DFT results

* La$_2$PdCuGe$_2$ [P-6m2, no. 187]: optPBE-vdW volume 23.1 A^3/atom
* SrCa$_2$Al [P4/mmm, no. 123]: DFT-HSE06 volume 37.4 A^3/atom
* Pb$_3$Sn$_2$S$_2$Se$_3$ [R3m, no. 160], biaxial ε$_∥$ = -0.5%, (11-20) plane: HISS+SOC volume 27.4 A^3/atom
* ordered Sc$_{0.5}$In$_{0.5}$N [P4/nmm, no. 129]: M06-SX volume 12.0 A^3/atom
* HfAg$_2$ [P4/nmm, no. 129], at a pressure of 7.5 GPa: BLYP volume 19.1 A^3/atom
* Sc$_3$N$_2$ [P-3m1, no. 164]: PET-OMat-S (machine-learned potential) volume 14.3 A^3/atom
* Cd5HgS4Te2 [P3m1]: DFT-PBEsol volume 27.7 A^3/atom
* Th$_4$Si$_3$GeSe$_4$ [C2/m, no. 12]: DFT-PBEsol volume 22.9 A^3/atom
* Sc$_2$AuIn [P4/mmm, no. 123], at a pressure of 1 GPa: SCAN volume 20.4 A^3/atom
* In$_4$Bi [P-3m1, no. 164], under uniaxial strain of -0.8% in the [1-100] direction: MACE-MPA-0 (machine-learned potential) volume 28.8 A^3/atom
* CaPd$_2$As$_2$P$_2$ [Immm, no. 71]: PET-MAD-S 1.6 (machine-learned potential) volume 20.8 A^3/atom
* RuAu [Fddd, no. 70]: OFR2 volume 15.1 A^3/atom
* CaY2Al9 [R-3m]: SevenNet-l3i5 (machine-learned potential) volume 20.2 A^3/atom
* Ca2Mg3La [P4/mmm]: DFT-r2SCAN volume 31.5 A^3/atom
* HfTiPdCu [P4mm]: PET-OMat-S (machine-learned potential) volume 16.3 A^3/atom
* beta-As2Te3 [R-3m], -4.5% uniaxial strain along [0001]: CHGNet 0.3.0+D3(BJ) (machine-learned potential) volume 26.8 A^3/atom [experiment: unstrained As2Te3 (C2/m): volume 28.25 Å³/atom (diffraction)]